Calculated properties

[r2SCAN meta-GGA] CaGeF6 in R-3, no spin: calculated direct band gap = 7.52 eV
[PBEsol+DMFT at 600 K] FeOF in Pca2_1, double counting: following, kelvin: 600: minimum of the magnetic-ion character at the VBM and at the CBM (DMFT, 0 if gapless or if the gap is set by a wide band) = 40 %
[HSE06 hybrid DFT] sulvanite-type Cu3TaSe4: calculated direct band gap = 3.02 eV
[r²SCAN+rVV10] HgAu2Se2 in C2/m: atomic volume = 24.7 Å³/atom
[r²SCAN+rVV10] AlB3O6 in P-1: modulus of rigidity = 49 GPa, Young's modulus E = 119 GPa
[r2SCAN meta-GGA] PbMgF6 in Fm-3m: atomic volume = 16.5 Å³/atom [lab value: PbMgF6 (R-3): volume 13.88 Å³/atom (diffraction)]
[r2SCAN meta-GGA] La2O2Te in P-3m1: atomic volume = 22.7 Å³/atom [lab value: La2O2Te (I4/mmm): volume 22.13 Å³/atom (diffraction)]
[HSE06 hybrid DFT] Cs2HfBi2 in Ibam: calculated band-gap energy = 0.64 eV
[r2SCAN meta-GGA] Fe3Al3O6(BO3)2 in P2_1/m: formation enthalpy = -2.48 eV per atom
[HSE06+D3] Ag2TiSe3 in Fmm2: total magnetic moment per atom = 0.00 μ_B/atom
[DFT (PBEsol)] K2Pt3S4 in Fddd: atomic volume = 23.3 Å³/atom
[r²SCAN+rVV10] KBa3SnSb in R3m: total magnetic moment per atom = 0.00 μ_B/atom
[r²SCAN+U] NiMnTi2O6 in P1: formation enthalpy = -2.62 eV per atom
[DFT (PBE)] Mg2NiH6 in Fm-3m: total magnetic moment per atom = 0.00 μ_B/atom
[r2SCAN meta-GGA] trigonal Cs3Bi2Cl9: formation enthalpy = -1.73 eV per atom
[r2SCAN meta-GGA] Sc2W3O12 in R3: volumetric mass density = 4.06 g/cc, energy above the lowest-energy combination of other phases = 55 meV/atom, cohesion energy = 6.62 eV per atom [lab value: Sc2W3O12 (Pbcn): density 4.49 g/cm³]
[r2SCAN meta-GGA] VNiSi in Pnma, no spin: B_0 = 214 GPa
[r2SCAN meta-GGA] RbFe2N2 in I4/mmm: total magnetic moment per atom = 0.00 μ_B/atom
[r²SCAN+rVV10] Ne2MoS2 in P-3m1: atomic volume = 18.8 Å³/atom
[HSE06 hybrid DFT] LiBeP in F-43m: calculated direct band gap = 3.57 eV
[r2SCAN meta-GGA] SrNi2 in P63/mmc: volumetric mass density = 6.65 g/cc, cohesion energy = 3.58 eV per atom, density of states at the Fermi level = 0.73 per eV per atom
[DFT-LDA] La2GaGe2 in Cmcm: total magnetic moment per atom = 0.00 μ_B/atom
[r²SCAN+rVV10] Pb2HgF6 in P-62m: formation enthalpy = -2.28 eV per atom
[r²SCAN+rVV10] W2O3Cl4 in C2/m: volumetric mass density = 5.16 g/cc, energy above the lowest-energy combination of other phases = 25 meV/atom, cohesion energy = 5.06 eV per atom, density of states at the Fermi level = 0.21 per eV per atom
[r2SCAN meta-GGA] RbIF4 in I4/mcm: volumetric mass density = 3.79 g/cc, energy above the lowest-energy combination of other phases = -1 meV/atom, cohesion energy = 2.96 eV per atom
[DFT (PBE)] BaCaTm2O5 in Cmcm (remark: 4f moments left out): total magnetic moment per atom = 0.00 μ_B/atom
[r2SCAN meta-GGA] Gd2Yb5O8 in Cmmm: maximum magnetic moment on an individual atom = 6.83 μ_B, μ_0M = 0.00 T, magnitude of the spin polarization at the Fermi level = 37 %, energy gain of the FM state over the most stable alternative spin configuration = -1 meV per magnetic atom
[PBEsol+DMFT at 600 K] TiMoBr2Cl4 in P2/c: share of the density of states projected onto magnetic ions at the poorer edge of that gap = 38 %
[r2SCAN meta-GGA] Ba3VN3 in P6_3/m: maximum magnetic moment on an individual atom = 0.42 μ_B, μ_0M = 0.07 T, magnitude of the spin polarization at the Fermi level = 22 %
[r²SCAN+rVV10] Ca(OH)2·H2O in Pm: calculated band-gap energy = 5.37 eV
[r2SCAN meta-GGA] Cs3Mg2F7 in I4/mmm: mean energy of the filled cesium p states = -4.50 eV, width of the gap just above the cesium p band = 0.05 eV
[r²SCAN+rVV10] CsNaSc2S4 in R-3m: volumetric mass density = 3.42 g/cc, cohesion energy = 4.83 eV per atom